Computed values

| formula | symmetry | system | method | remark | result | experiment |
|---|---|---|---|---|---|---|
| rhombohedral CeC3O6H3 | No. 160 | neutral lithium interstitial (Li_i), 26-atom simulation cell | HISS | - | total spin magnetic moment of the cell 3 μB; maximum local spin moment 0.976 μB | - |
| 2H-Se2W | No. 194 | tungsten-site chromium (Cr_W), site fraction 1/8 | r2SCAN+rVV10 | - | calculated largest spacing between adjacent energy levels near the Fermi level 0.802 eV; calculated HOMO-LUMO energy gap ΔEHL 0.802 eV | undoped Se2W (2H, P63/mmc): band gap 1.2 eV (bulk, indirect) |
| cubic CaCu3O12Sn4 | No. 204 | - | r2SCAN-L | - | maximum local spin moment 0.616 μB | - |
| cubic Ni5Ti | No. 216 | - | optB88-vdW | - | N(E) within ~0.4 eV of EF 1.392 states/eV per atom | - |
| orthorhombic Ni2Si | No. 59 | - | DFT-PBEsol | - | volume per atom 10.7 Å3/atom | Ni2Si (P63/mmc): volume 10.22 Å³/atom (diffraction) |
| orthorhombic Li2Tl | No. 63 | thallium-site cadmium (Cd_Tl), site fraction 1/12 | DFT-PBEsol | - | substitutional energy 0.18 eV | - |
| Ni7Al3 | C2/m | (010) surface, 5.4 Å film | DFT-r2SCAN | - | surface energy per unit area 2.30 J/m2 | - |
| MnB | Cmcm | (100) surface, 4.4 Å film | DFT-r2SCAN | - | magnetic moment per atom 1.43 μB per atom | - |
| InAlS3 | Cmc21 | sheet, 3 layers | HSE06+D3 | - | cleavage energy 0.22 J/m2 | - |
| rhombohedral AuBi2Sb(11-20) surface | No. 166 | 10.7 Å thick film | SevenNet-l3i5 (machine-learned potential) | - | surface energy per unit area 0.36 J/m2 | - |
| MnTiF6 | Fm-3m | O substituting for F, 1 in 24 | DFT-r2SCAN | - | substitutional energy 2.01 eV | - |
| tetragonal AuGaPdPt | No. 99 | - | HSE12s | - | volume per atom 15.3 Å3/atom | - |
| trigonal CuLaMgP2(11-20) surface | No. 156 | 8.2 Å thick film | DFT-HSE06 | - | surface energy per unit area 0.94 J/m2 | - |
| monoclinic BaFO4Ru | No. 12 | - | AK13 | - | maximum local spin moment 0.540 μB | - |
| rhombohedral AsCaClZn | No. 166 | - | DFT (LDA) | - | volume per atom 21.6 Å3/atom | - |
| trigonal CdCl6KSb | No. 149 | neutral hydrogen interstitial (H_i), 27-atom simulation cell | SOGGA11 | - | total spin magnetic moment of the cell 1 μB; maximum local spin moment 0.314 μB | - |
| triclinic Cs2H2S4Th(110) surface | No. 2 | 9.8 Å thick film | MACE-MPA-0 (machine-learned potential) | - | surface energy per unit area 0.31 J/m2 | - |
| orthorhombic Cl3MnTl(001) surface | No. 62 | 21.7 Å thick film | DFT-r2SCAN | - | electron affinity (EA) 3.33 eV | - |
| trigonal Br6CrLiRb2 | No. 164 | - | DFT-HSE06 | - | maximum local spin moment 3.030 μB | - |
| trigonal AlSi2Y(10-11) surface | No. 164 | 10.1 Å thick film | DFT-HSE06 | - | calculated energy band gap 0.00 eV | - |
| orthorhombic ClF3PdRb2 | No. 38 | - | DFT-r2SCAN | - | cell length a 3.806 angstrom; lattice constant b 9.941 angstrom; c-axis length 8.302 angstrom | - |
| orthorhombic SiTa2(100) surface | No. 62 | 10.1 Å thick film | HSE12s | doubtful: it includes the strain energy of another functional's geometry | surface energy per unit area 3.56 J/m2 | - |
| HfZrZn2 | P4/mmm | Na substituting for Zr, 1 in 8 | DFT-PBEsol | doubtful | substitutional energy 1.84 eV | - |
| rhombohedral Cl5CuLi4 | No. 160 | neutral chlorine monovacancy (V_Cl) (site 4 of 5), 40-atom simulation cell | BEEF-vdW | - | total spin magnetic moment of the cell 1.001 μB; maximum local spin moment 0.013 μB | - |
| MgAl2O4 | Cmcm | W substituting for Mg, 1 in 6 | mBEEF | - | total spin magnetic moment of the cell 1.998 μB; maximum local spin moment 1.456 μB | - |
| Y6LuGaO | F-43m | - | vdW-DF2 | - | calculated energy band gap 0.00 eV | - |
| trigonal CMoN4Nb4 | No. 156 | neutral niobium antisite on the molybdenum site (Nb_Mo), 40-atom simulation cell | MGGAC | - | N(E) within ~0.4 eV of EF 0.177 states/eV per atom | - |
| TaSn3S4Se4 | P2/m | Te substituting for S (next to 2 Sn and 1 Ta), 1 in 8 | MS-B86bl | - | N(E) within ~0.4 eV of EF 0.191 states/eV per atom | - |
| monoclinic Ge2H6KRb | No. 6 | - | DFT-r2SCAN | - | formation energy -0.18 eV/atom | - |
| CaHfAg2Sb4 | P4mm | - | r2SCAN+D3(BJ)-ATM | - | N(E) within ~0.4 eV of EF 0.355 states/eV per atom | - |
| triclinic Cs2HSbSn | No. 2 | antimony-site titanium (Ti_Sb), site fraction 1/6 | DFT-PBEsol | - | cell length a 4.635 angstrom; lattice constant b 7.303 angstrom; c-axis length 11.41 angstrom; average bond length at the dopant site (2 nearest neighbors) 2.759 angstrom; volume change per atom 1.338 % | - |
| Ga2Pd2PtRh | - | (110) surface slab, thickness t ≈ 7 Å (ordered-cell indices), Sn substitution at the outermost Ga sites | DFT-r2SCAN | - | N(E) within ~0.2 eV of EF 0.532 states/eV per atom | - |